[r2SCAN+rVV10] orthorhombic As4Cs4SiTi in No. 23: mean atomic volume = 35.3 A^3/atom
[r²SCAN] TiO2 in Pnma: mean atomic volume = 11.7 A^3/atom; vs experiment: TiO2 (P42/mnm): volume = 10.41 Å³/atom (diffraction)
[r²SCAN] orthorhombic Ge3Sc2Zr in No. 62: mean atomic volume = 18.9 A^3/atom
[r2SCAN+rVV10] In7Te8I5 in P1: mean atomic volume = 38.5 A^3/atom